First-principles data

With r²SCAN, we obtain for Fe2Be3B (P63/mmc) a shear modulus of 184 GPa and a Young's modulus of 412 GPa.

Calculations on BeGeAsP (Cc) with derived from HSE06, and from the study of doping limits (r2SCAN, against HSE06's band edges) yield a span between the two doping limits of 1.58 eV.

Calculations on the Sc5HfC4 (100) surface (C2/m) with r2SCAN+rVV10 yield a surface energy of 1.27 J/m2.

Calculations on the Ra2Ba3Ta4O15 (0001) surface (P-3m1) with r²SCAN yield an ionization energy of 4.63 eV.

With r²SCAN, we obtain for ZnAlAsSe (R3m) a volume of 22.8 Å³/atom.

Calculations on CaV3O5 (Cmcm) with r²SCAN yield a net magnetic moment of 0.00 μB/atom.

With r²SCAN, we obtain for the YAuTe2 (010) surface (Cm) a surface energy of 0.53 J/m2.

With HSE06, as a correction to r2SCAN+rVV10, we obtain for the Ho3CrO6 (21-34) surface (R-3) (remark: 4f levels left out) an ionisation energy by HSE06 of 5.42 eV and an electron affinity by HSE06 of 0.55 eV.

With the study of a defect (r2SCAN+rVV10, against HSE06's band edges), we obtain for interstitial F in InSiAs (Imm2) a defect's formation energy in mid-gap, under the growth that favours it of 1.28 eV and an interstitial's formation energy in mid-gap, from its element of -2.97 eV.

Calculations on Mg4CdTe5 (I-4) with QSGW with the vertex yield a band gap by QSGW with the vertex of 3.63 eV and a least direct gap by QSGW with the vertex of 3.63 eV.

With r²SCAN, we obtain for Mg2ZrIn3 (Cmmm) a shear modulus of 44 GPa and a Young's modulus of 108 GPa.

Calculations on the Cu2TiS4 (011) surface (Imma) with r²SCAN yield a work function of 5.75 eV.

Calculations on the Sc5S7 (001) surface (C2/m) with r2SCAN+rVV10 yield a surface energy of 0.71 J/m2.

With r²SCAN, we obtain for SrIr4Ga2Ge4 (I-42m) a formation energy of -0.56 eV/atom.

With r²SCAN, we obtain for the (100) surface of HfZrO (P21/c) a surface energy of 1.86 J/m2.

Calculations on AgHg2AlSe4 (I-42m) with DD-RSH-CAM with spin-orbit coupling yield a calculated excess of the least direct gap over the band gap by DD-RSH-CAM of 0.00 eV.

With G0W0@r2SCAN, we obtain for Zn5Se4S (R3m) a calculated band gap by G0W0 of 2.79 eV. Measurements on ZnS0.2Se0.8 (P63mc) find a band gap of 2.84 eV (nanostructure, UV-vis absorption edge).

Calculations on TlAlSiO4 (P21/c) with r²SCAN yield a volume of 15.1 Å³/atom. When TlAlSiO4 (P21/c) is measured, the volume is 15.04 Å³/atom (diffraction).

With r²SCAN, we obtain for the BiAsS3 (101) surface (Pna21) (remark: perhaps lowered by a distortion) a surface energy of 0.30 J/m2.

With HSE06, we obtain for Cd2ZnTe3 (Cc) a complexity factor of the holes in HSE06 of 1.3, a hole mass in HSE06, in the lightest direction of 0.50 mₑ, a hole mass in HSE06, in the heaviest direction of 0.57 mₑ, a least vertical distance from the holes' band to the next, near its edge, in HSE06 of 0.02 eV, an assured complexity factor of the holes in HSE06 of 1.3 and an assured density-of-states mass of the holes in HSE06 of 0.64 mₑ.

With r2SCAN+rVV10, we obtain for the Ca3Ti2O7 (001) surface (I4/mmm) (atoms: as cut) (remark: from the mean of two faces 2.6 eV apart) a semilocal ionisation energy of 4.67 eV and a semilocal electron affinity of 2.37 eV.

With r²SCAN, we obtain for Sm2Mg2Zn15 (R-3m) a shear modulus of 58 GPa and a Young's modulus of 141 GPa.

With HSE06, we obtain for stannite Cu2CdGeTe4 a calculated least direct gap of 0.75 eV, a density of 5.91 g/cm³ and an energy above competing phases of -5 meV/atom. In experiments on Cu2CdGeTe4 (I-42m), the density is 6.12 g/cm³ (stannite, 300 K, X-ray).

Calculations on alpha-AlF3 (R-3c) with r²SCAN yield a mean surface energy of the equilibrium shape of 1.11 J/m², a share of the equilibrium shape on its main form of face of 28 %, a flatness of the equilibrium shape of 1, an elongation of the equilibrium shape of 1.02, a sphericity of the equilibrium shape of 0.961 and a formation energy of a 5 nm particle of -3.777 eV per atom.

Calculations on Bi24RuTe23Se24 (Cm) with r2SCAN+rVV10 yield a volume of 31.7 Å³/atom.

Calculations on ScAl7V24O72 (P-1) with r²SCAN yield a volume of 14.7 Å³/atom.

With r²SCAN, we obtain for a dilute V solute in Fe3Co4Ge2 (P-3m1) a heat of solution of V of -0.38 eV, a heat of solution of V at saturation of 0.36 eV and a change of volume by one atom of V of 3.0 Å³.

With r2SCAN+rVV10, we obtain for the ThNi3B (013) surface (Imma) (without spin polarization) a surface energy of 2.15 J/m2.

Calculations on Y4As3Se (I4/mmm) with r²SCAN yield a net magnetic moment of 0.00 μB/atom.

Calculations on Ce2Sn5 (Cmmm) with r2SCAN+rVV10 (remark: the magnetic order is undecided) yield a net magnetic moment of 0.00 μB/atom.

With HSE06, we obtain for Ag3MgF6 (P21/c) a calculated least direct gap of 1.66 eV.

With HSE06, we obtain for hexagonal perovskite Ba5Nb4O15 a calculated band gap of 4.12 eV. Experimentally, it has a band gap of 3.85 eV (layered perovskite).